compound & space group & system & theory & calculated band gap [eV] & experiment \\
\hline
TiCrN2 & Pmm2 & - & PBEsol & 0.00 & - \\
Ruddlesden-Popper strontium orthotitanate & I4/mmm, #139 & pressure: 8 GPa & GLLB-SC & 4.23 & Sr2TiO4 (I4/mmm) at ambient pressure: band gap = 3.25 eV (powder, photoelectrochemical photocurrent spectrum) \\
OsAl2 & I4/mmm, #139 & (001) plane strained biaxially by +1.6% & GW (G₀W₀@PBE) & 0.69 & - \\
HfSc3N4 & Pm-3m, #221 & +3% axial strain in the [001] direction & WC & 0.00 & - \\
ScGaO3 & R32 & +2% biaxial strain in the (0001) plane & GLLB-SC & 5.76 & - \\
HfZrSi2Se8 & Pmm2, #25 & pressure: 7.5 GPa & WC & 0.00 & - \\
potassium aluminum molybdate (KAlMo2O8) & P-3m1, #164 & (0001) plane strained biaxially by -1.2% & HSE06@PBE & 5.68 & - \\
hcp copper & P6_3/mmc, #194 & (0001) plane strained biaxially by +2% & PBE & 0.00 & unstrained Cu (Fm-3m): band gap = 0 eV (a metal, no gap) \\
Ti3Se2Te4 & P3m1, #156 & +4.5% axial strain in the [11-20] direction & PBE+D3(BJ) & 0.00 & - \\
La3Si2 & P4/mbm, #127 & (001) plane strained biaxially by -2.4% & PBEsol & 0.00 & - \\
MgCdZn2O4 & Pm, #6 & - & PBE+D3 & 0.76 & - \\
Cu3AgBr4 & P-43m, #215 & (001) plane strained biaxially by +1% & GLLB-SC & 2.04 & - \\
Li5PS4Cl2 & Amm2, #38 & +1.5% axial strain along [010] at fixed cross-section & GW (G₀W₀@PBE) & 4.75 & - \\
alpha-quartz-type GaAsO4 & P3121 & +1.6% biaxial strain in the (10-10) plane & mBJ & 5.71 & - \\
beta-Si3N4 & P63/m & - & r2SCAN & 4.98 & Si3N4 (amorphous): band gap = 5.0 eV (approximate value) \\
CdSSe4 & Pmn21 & -0.8% uniaxial strain along [100] & HSE06@PBE & 1.31 & - \\
W7Re & C2/m, #12 & - & optB88-vdW & 0.00 & - \\
fcc titanium & - & - & BLYP & 0.00 & Ti (hexagonal): band gap = 0 eV (a metal, no gap) \\
YScAlN3 & Cm, #8 & +3% axial strain along [010] at fixed cross-section & LDA & 0.30 & - \\
barium hydride iodide (BaHI) & P4/nmm, #129 & shear strain of +2.25% between the [100] and [001] directions & LDA & 2.21 & - \\
Ti2SnO6 & C2, #5 & (001) plane strained biaxially by +1% & PBE0 & 6.07 & - \\
Pd2GeSi & Pmn21 & +1% biaxial strain in the (100) plane & PBEsol & 0.00 & - \\
BiSbSTe2 & R3m, #160 & (0001) plane strained biaxially by -2.4% & PBE+D3(BJ) & 0.53 & - \\
SnTiMoTe6 & Cm & - & rev-vdW-DF2 & 0.00 & - \\
Rb2VNbO6 & Fm-3m, #225 & - & GW (G₀W₀@PBE) & 1.15 & - \\
ordered Hg0.25Zn0.75Te & P3m1, #156 & - & PBE0@PBE & 1.84 & - \\
cubic perovskite barium titanate & - & (110) plane strained biaxially by +1.5% & r2SCAN & 2.12 & unstrained BaTiO3 (Pm-3m): band gap = 3.41 eV (thermal gap from high-temperature equilibrium conductivity (above 600 C), conductivity minimum vs PO2) \\
ZrSn2S6 & - & sheet, on the lattice of TiSn2S6 & LDA (VWN) & 0.72 & - \\
SnGeSeTe & R3m, #160 & shear strain of +1.12% between the [0001] and [1-100] directions & HSE06@PBE & 0.60 & - \\
In5Cl9 & R-3c, #167 & pressure: 1.5 GPa & HSE06@PBE & 3.45 & - \\
Pb2NbSnO6 & P4/mmm, #123 & - & WC & 0.00 & - \\
ZrSn4S8Se2 & P3m1 & - & PBE+D3(BJ) & 0.53 & - \\